## CuCd5O6 (P31m)
PBEsol results
magnetization M: 0.08 μB per atom

## AuFeP (P-62m)
PBE results
magnetization M: 0.87 μB per atom

## KMoAl2F6 (Fm-3m), on the lattice of KMoTl2F6
PBE results
magnetization M: 0.30 μB per atom

## Pb2CoZnS4 (P4/mmm)
r2SCAN results
magnetization M: 0.25 μB per atom

## Ba2BiIrO6 (Fm-3m)
PBE results
magnetization M: 0.20 μB per atom

## FeCoB2 (P21/m), -1.5% uniaxial strain along [010]
PBE results
magnetization M: 0.27 μB per atom

## SrCaMn2O6 (P4/mmm)
PBE+rVV10L results
remark: not the ground state
magnetization M: 0.60 μB per atom

## eskolaite (chromium sesquioxide)
TASK results
magnetization M: 0.00 μB per atom

## La2CrO4 (I4/mmm)
PBE results
remark: doubtful
magnetization M: 0.35 μB per atom

## MnCo3Ni (R3m)
PBEsol results
magnetization M: 0.86 μB per atom

## CuCrTiS4 (Ima2)
PBE results
magnetization M: 0.42 μB per atom

## full-Heusler MnCo2Ge, at a pressure of 8 GPa
r2SCAN results
magnetization M: 1.25 μB per atom
experiment: MnCo2Ge (Fm-3m) at ambient pressure: saturation moment per atom 1.27 μB (low temperature compared to Tc, SQUID magnetometry)

## Fe2Pt3Ni3 (Cmmm), at 5 GPa
PBE results
magnetization M: 1.19 μB per atom

## La2Mn2RhSi5 (Ibam)
PBE results
magnetization M: 0.41 μB per atom

## L10 NiFe (P4/mmm), -1.5% biaxial strain in the (001) plane
PBE results
magnetization M: 1.53 μB per atom
experiment: unstrained NiFe (alloy, Fm-3m): saturation moment per atom 1.64 μB (magnetic induction)

## EuRh6Pb6 (Cmcm)
PBE+U results
magnetization M: 0.54 μB per atom

## B2 MgDy
PBEsol results
magnetization M: 2.40 μB per atom

## Fe5Ni3 (C222), -1% isotropic strain within the (001) plane
PBEsol results
magnetization M: 1.79 μB per atom
experiment: unstrained Fe0.625Ni0.375 (alloy): saturation moment per atom 1.914 μB (2 K, mean moment, mainly fcc)

## Au2Hf2MnF14 (C2/m)
PBE+U results
magnetization M: 0.26 μB per atom

## vanadium(IV) sulfide (VS2), two-dimensional crystal, lattice parameters set to WS2 values
LDA results
magnetization M: 0.00 μB per atom

## hcp cobalt metal
vdW-DF results
magnetization M: 1.61 μB per atom
experiment: saturation moment per atom 1.716 μB (extrapolated to 0 K)

## fcc nickel, -0.75% isotropic strain within the (001) plane
WC results
magnetization M: 0.65 μB per atom
experiment: unstrained Ni (Fm-3m): saturation moment per atom 0.6158 μB (0 K, saturation magnetisation)

## Mn3PtRu2Sb3 (P3m1)
LDA results
magnetization M: 0.96 μB per atom

## V2Ni2O3F9 (C2)
r2SCAN results
magnetization M: 0.31 μB per atom

## K2MnCoF6 (P4/mmm), +1.6% uniaxial strain along [100]
PBEsol results
remark: not the ground state
magnetization M: 0.77 μB per atom

## RuCoNi (P3m1)
PBE results
magnetization M: 0.68 μB per atom

## La2Ni17B3 (R-3m)
PBE results
magnetization M: 0.00 μB per atom

## SbVSe4 (P-6m2), (0001) biaxial strain, ε∥ = +2%, ε⊥ = 0
PBE+D3(BJ) results
magnetization M: 0.16 μB per atom

## CoNi2Cu2 (I4/mmm)
r2SCAN results
magnetization M: 0.61 μB per atom

## IrCo2Pt (I-4m2), -0.5% isotropic strain within the (100) plane
PBEsol results
magnetization M: 0.75 μB per atom

## WVSeTe3 (P3m1), +2.4% isotropic strain within the (0001) plane
r2SCAN results
magnetization M: 0.17 μB per atom

## Ni4SiPd3 (Pm), antiferromagnetic order between adjacent (010) planes
PBE results
magnetization M: 0.00 μB per atom